[HSE06] CuGaTe3Zn (C222_1): volume = 28.1 Å³ per atom
[r²SCAN] AlFrO6Si2 (C222_1): volume = 16.9 Å³ per atom
[r2SCAN, from the optical spectrum] Ag3Hf2Lu2Ta (P4/mmm), wavelength: 633, thickness: 10: plasma energy of the free electrons = 4.28 eV
[GGA-PBEsol] ClCu2Sr2 (P-6m2): phonon-limited resistivity at 300 K along the best direction = 11.63 μΩ cm, ratio of the highest to the lowest resistivity by direction = 199.90, phonon-limited resistivity at 77 K by Ziman's formula = 3.41 μΩ cm, rise of the phonon-limited resistivity with temperature at 300 K = 0.35 % per K, Drude lifetime of the electrons at 300 K = 18.0 fs, plasma energy in PBEsol = 3.95 eV
[r²SCAN] TcTi2W4 (Cmmm): density = 14.19 g/cm³, energy above competing phases = 62 meV/atom, cohesive energy = 6.95 eV/atom, states at Fermi level = 0.69 per eV per atom
[LDA] MgNi2Sn (Fm-3m), compare: unasked: volume in LDA = 13.63 Å³ per atom, formation energy in LDA = -0.316 eV per atom [experiment: volume 14.17 Å³/atom (diffraction)]
[r²SCAN] NaHSe (P21/m): electronic permittivity by r2SCAN = 3.58
[an independent-particle absorption spectrum (r2SCAN, shifted to HSE06's gap)] Sr8Al12O21Te2 (P1): birefringence at 589 nm = 0.356, refractive index at 589 nm = 2.02, calculated height of the onset of absorption above the band gap = 0.02 eV
[HSE06] Al2MgS4 (Pnma): calculated band gap = 4.06 eV [experiment: band gap 4.33 eV (single crystal, 13 K, optical absorption)]
[r²SCAN] chalcopyrite MgSnAs2 (I-42d): volume = 27.6 Å³ per atom
[evGW0] BaGaOSb (Pmn2_1): calculated band gap = 1.93 eV
[r²SCAN] CaPPd (P6_3/mmc): ratio of the second-greatest to the greatest of the three principal plasma energies = 1
[r²SCAN] Cl2Hg3O2 (I2_13): volume = 23.5 Å³ per atom [experiment: Cl2Hg3O2 (P21/c): volume 19.73 Å³/atom (diffraction)]
[HSE06] PPr (Fm-3m) (remark: 4f levels left out): calculated band gap = 0.00 eV
[r2SCAN, from the optical spectrum] In2MgSn2 (C2/m): plasma energy of the free electrons = 7.95 eV
[PBEsol with the coupling to phonons] AgB2Li (R3m): Sommerfeld coefficient γ = 3.85 mJ/(mol K²)